When Ba6BiCdSb (P-6) is calculated with SevenNet-0 (machine-learned potential), the formation energy is -0.76 eV per atom. When CsVCl3 (P63/mmc) (+1.5% biaxial strain in the (0001) plane, other dimensions held) is calculated with PBEsol+U (remark: doubtful), the magnetic moment is 0.60 μB per atom. We ran PET-OMat-S (machine-learned potential) on CoRu2Ni2 (I4mm) and found that its elastic constant C44 is 161.2 GPa, its Poisson's ratio (Hill average) is 0.275, its longitudinal speed of sound in a polycrystal is 5.839 km/s, its transverse speed of sound in a polycrystal is 3.254 km/s and its elastic Debye temperature is 471.1 K. We ran DFT-LDA on a 2D sheet of Mo2S2SeTe (+1.6% in-plane biaxial strain) (remark: doubtful) and found that its electron affinity is 4.60 eV. We ran EAM (force field) on AgNi4Pt3 (P2/m) and found that its volume is 12.8 Å³ per atom. We ran GGA-PBEsol on CdCoCsH6 (P312) and found that its lowest optical phonon at the zone centre (negative if imaginary) is 47.22 cm⁻¹. When MoNb6Ru (I4/mmm) is calculated with GGA-PBEsol, the formation energy is -0.15 eV per atom. We ran HSE06+D3 on C10H16N2O2 (P-1) (at p = 1 GPa) and found that its volume is 7.6 Å³ per atom. Measurements on C10H16N2O2 (P-1) at ambient pressure find a volume of 8.25 Å³/atom (150 K, diffraction). We ran r²SCAN on NaO2Tb (I41/amd) and found that its magnetic moment is 1.50 μB per atom. We ran vdW-DF2 on AlNaO4Si (I-4) and found that its electron effective mass is 0.48 electron masses. We ran r²SCAN on CaP2Pd4Si2Y (P4mm) (+1% strain applied along the [110] axis) and found that its mean transverse strain is -0.341 %. We ran r²SCAN on Pd4InGa5 (Cm) and found that its density of states within about 0.2 eV of the Fermi level is 0.263 states/eV per atom.